rubidium yttrium sulfide RbYS₂ in P6₃/mmc, no. 194
functional: GGA-PBEsol
remark: without LO-TO splitting
highest zone-center phonon frequency: 307 cm-1

SrCaAuSb in F-43m
functional: N12
remark: without LO-TO splitting
highest zone-center phonon frequency: 152 cm-1

TiGeAs in I4mm, no. 107
functional: GGA-PBEsol
remark: without LO-TO splitting
highest zone-center phonon frequency: 252 cm-1

SbAl₃P₄ in P3m1, no. 156
functional: HSE06 hybrid DFT
remark: without LO-TO splitting
highest zone-center phonon frequency: 458 cm-1

intermetallic RuPb₂ in I4/mcm, no. 140, 6 GPa
functional: GGA-PBEsol
remark: without LO-TO splitting
highest zone-center phonon frequency: 207 cm-1

Mg2ZnC3N6 in C2/m, at 4 GPa
functional: GGA-PBEsol
remark: without LO-TO splitting
highest zone-center phonon frequency: 2125 cm-1

Pd5Cu in P4/mmm
functional: MACE-MPA-0 (machine-learned potential)
remark: without LO-TO splitting
highest zone-center phonon frequency: 202 cm-1

Cd₄Se₂STe in Cmmm, no. 65
functional: SevenNet-l3i5 (machine-learned potential)
remark: without LO-TO splitting
highest zone-center phonon frequency: 183 cm-1

CIN in R3m, no. 160, 4 GPa
functional: rVV10
remark: without LO-TO splitting
highest zone-center phonon frequency: 2147 cm-1
experimental value: CIN (R3m) at ambient pressure: highest zone-centre phonon 2172 cm⁻¹ (78 K, Raman)

intermetallic Nb₃Rh in Fm-3m, no. 225
functional: GGA-PBEsol
remark: without LO-TO splitting
highest zone-center phonon frequency: 227 cm-1

Ti2MoPt in Fm-3m, on the lattice of Hf2MoPt
functional: SevenNet-l3i5 (machine-learned potential)
remark: without LO-TO splitting
highest zone-center phonon frequency: 164 cm-1

TlSe-type TlInTe₂, 6 GPa
functional: r2SCAN meta-GGA
remark: without LO-TO splitting
highest zone-center phonon frequency: 205 cm-1

intermetallic LaIr in R-3m, no. 166, fixed LaCo cell
functional: r2SCAN meta-GGA
remark: without LO-TO splitting
highest zone-center phonon frequency: 155 cm-1

Mg₄HgS₂Se₃ in R3m, no. 160
functional: r2SCAN meta-GGA
remark: without LO-TO splitting
highest zone-center phonon frequency: 387 cm-1

intermetallic La₃In₂Al in P-3m1, no. 164
functional: HSE06 hybrid DFT
remark: without LO-TO splitting
highest zone-center phonon frequency: 207 cm-1

NSe2 in Im-3
functional: rVV10
remark: without LO-TO splitting
highest zone-center phonon frequency: 933 cm-1

La2PtGe in Amm2
functional: GGA-PBEsol
remark: without LO-TO splitting
highest zone-center phonon frequency: 155 cm-1

barium zinc oxide Ba₂ZnO₃ in Immm, no. 71
functional: DFT-LDA
remark: without LO-TO splitting
highest zone-center phonon frequency: 466 cm-1

Y₂Ge₂O₇ in C2/m, no. 12, -1% biaxial strain parallel to (001)
functional: HSE06 hybrid DFT
remark: without LO-TO splitting
highest zone-center phonon frequency: 989 cm-1

Ga5P4Sb in R3m
functional: GGA-PBEsol
remark: without LO-TO splitting
highest zone-center phonon frequency: 367 cm-1

titanium iridium phosphide TiIr₅P in P4/mmm, no. 123, fixed TiPt₅P cell
functional: PET-OMat-S (machine-learned potential)
remark: without LO-TO splitting
highest zone-center phonon frequency: 295 cm-1

intermetallic CaRhAl₅ in P4/mmm, no. 123
functional: HSE06 hybrid DFT
remark: without LO-TO splitting
highest zone-center phonon frequency: 349 cm-1

Cu₂HgSiSe₄ in I-42m, no. 121, -4.5% biaxial strain parallel to (001)
functional: HSE06 hybrid DFT
remark: without LO-TO splitting
highest zone-center phonon frequency: 448 cm-1

intermetallic La₆Cu₃Ni in Amm2, no. 38
functional: GGA-PBEsol
remark: without LO-TO splitting
highest zone-center phonon frequency: 126 cm-1